La2Zr2O5Te2 (I4/mmm) / r2SCAN / cell parameter a 4.111 Å / unit-cell parameter c 27.55 Å
rhombohedral K2SrCr2O8 (R-3m) / HSE06 / cell parameter a 5.702 Å / unit-cell parameter c 21.11 Å / calculated density 3.333 g/cm³ / avg. NN distance rNN 1.856 Å / average bond length from K to its 10 closest atoms 2.918 Å; vs measured: a = 5.678, c = 21.027 Å (298 K, powder X-ray diffraction)
cubic ZnTe, sulfur-on-tellurium substitution (STe), 1 in 16 / r2SCAN / cell parameter a 6.067 Å / average distance from the dopant site to its 4 nearest neighbors 2.397 Å / volume change per atom -2.231 %
γ-GaSe (R3m), Fe substituting for Se (site 2 of 2), 1 in 14 / r2SCAN+D3(BJ) / cell parameter a 3.743 Å / unit-cell parameter c 23.17 Å / average distance from the dopant site to its 3 nearest neighbors 2.480 Å / volume change per atom -4.515 %
hexagonal Co2Al5 (P63/mmc), lead-on-aluminum substitution (PbAl) (next to 6 Al and 6 Co), 1 in 20 / r2SCAN / cell parameter a 7.730 Å / unit-cell parameter c 7.547 Å / average distance from the dopant site to its 12 nearest neighbors 2.697 Å / volume change per atom 3.788 %
Au3In2Sb (C2/m) / r2SCAN / cell parameter a 7.475 Å / b-axis length 13.04 Å / unit-cell parameter c 5.605 Å
marcasite-type RuN2, carbon-on-nitrogen substitution (CN), 25% C / r2SCAN / cell parameter a 4.047 Å / b-axis length 4.837 Å / unit-cell parameter c 2.777 Å / average distance from the dopant site to its nearest neighbor 1.318 Å / volume change per atom 0.233 %
Zn2OS (I-42d) / HSE06 / cell parameter a 4.998 Å / unit-cell parameter c 9.896 Å / calculated density 4.806 g/cm³ / avg. NN distance rNN 2.088 Å / closest atom–atom distance 2.007 Å
SrCaGa2, (010) film, about 8 Å thick (on the ordered crystal's own axes) / PBEsol / cell parameter a 4.427 Å / b-axis length 12.00 Å / avg. NN distance rNN 2.863 Å / z_max − z_min of the atomic positions 6.500 Å
tetragonal La2ZnAs4 (P-4m2) / r2SCAN / cell parameter a 4.006 Å / unit-cell parameter c 10.44 Å / calculated density 6.376 g/cm³ / avg. NN distance rNN 2.760 Å / average bond length from Zn to its 4 closest atoms 2.509 Å
CdBi2PbO6 (R3), H substituting for O (site 1 of 2), 1 in 24 / HSE06 (remark: doubtful: the cells may differ in a second way, such as a distortion that only some of them made, so their differences needn't come from the stated change) / cell parameter a 6.031 Å / unit-cell parameter c 15.17 Å / volume change per atom 1.172 %
monoclinic AuSb (P21/m) / PBEsol / cell parameter a 4.235 Å / b-axis length 3.829 Å / unit-cell parameter c 5.609 Å / calculated density 12.11 g/cm³ / avg. NN distance rNN 2.810 Å / average bond length from Sb to its 6 closest atoms 2.881 Å
hexagonal NbMo3S4Se4 (P-6m2), arsenic-on-selenium substitution (AsSe) (next to 3 Nb), 1 in 16 / r2SCAN+D3(BJ) / cell parameter a 3.262 Å / unit-cell parameter c 25.26 Å / average distance from the dopant site to its 3 nearest neighbors 2.613 Å / volume change per atom -0.270 %
2H-NbS2 (P63/mmc), selenium-on-niobium substitution (SeNb), 1 in 8 / r2SCAN+D3(BJ) / cell parameter a 3.367 Å / unit-cell parameter c 11.94 Å / average distance from the dopant site to its 6 nearest neighbors 2.534 Å / volume change per atom 2.241 %
rhombohedral TiBiAl2O6 (R3), ruthenium-on-titanium substitution (RuTi), 1 in 4 / r2SCAN / cell parameter a 5.186 Å / unit-cell parameter c 13.36 Å / average distance from the dopant site to its 6 nearest neighbors 2.159 Å / volume change per atom 0.420 %
trigonal YScCu2Ga2 (P-3m1) / r2SCAN / cell parameter a 4.260 Å / unit-cell parameter c 6.781 Å / calculated density 6.237 g/cm³ / avg. NN distance rNN 2.633 Å / closest atom–atom distance 2.461 Å
rhombohedral Sr3La3ScSe8 (R-3m) / r2SCAN / cell parameter a 8.568 Å / unit-cell parameter c 21.55 Å
rhombohedral Ti2CSb (R-3m), boron-on-carbon substitution (BC), 1 in 7 / r2SCAN / cell parameter a 3.244 Å / unit-cell parameter c 20.17 Å / average distance from the dopant site to its 6 nearest neighbors 2.205 Å / volume change per atom 0.787 %
cubic YZr3N4 (Pm-3m), tantalum-on-zirconium substitution (TaZr), 1 in 12 / r2SCAN / cell parameter a 4.638 Å / average distance from the dopant site to its 6 nearest neighbors 2.273 Å / volume change per atom -0.916 %
tetragonal VNi2Si3 (P-4m2) / PBEsol / cell parameter a 3.785 Å / unit-cell parameter c 5.501 Å
Ca2Sb2O7 (Imma), Ir substituting for Sb (site 1 of 2), 1 in 8 / r2SCAN / cell parameter a 7.320 Å / b-axis length 10.20 Å / unit-cell parameter c 7.453 Å / average distance from the dopant site to its 6 nearest neighbors 1.970 Å / volume change per atom -0.556 %
Cr2MoVN4 (P-6m2), Al substituting for Cr, 12.5% Al / r2SCAN (remark: doubtful: the cells may be in different spin or electronic states, so their differences needn't come from the stated change) / cell parameter a 2.843 Å / unit-cell parameter c 10.43 Å / average distance from the dopant site to its 6 nearest neighbors 2.038 Å / volume change per atom 5.035 %
rhombohedral PtTe (R-3m), chromium-on-platinum substitution (CrPt), 1 in 14 / r2SCAN+rVV10 / cell parameter a 3.974 Å / unit-cell parameter c 20.16 Å / average distance from the dopant site to its 6 nearest neighbors 2.667 Å / volume change per atom 0.197 %
hexagonal InBi (P-6m2), germanium-on-indium substitution (GeIn), 1 in 18 / r2SCAN / cell parameter a 3.446 Å / unit-cell parameter c 5.757 Å / average distance from the dopant site to its 12 nearest neighbors 3.357 Å / volume change per atom 0.370 %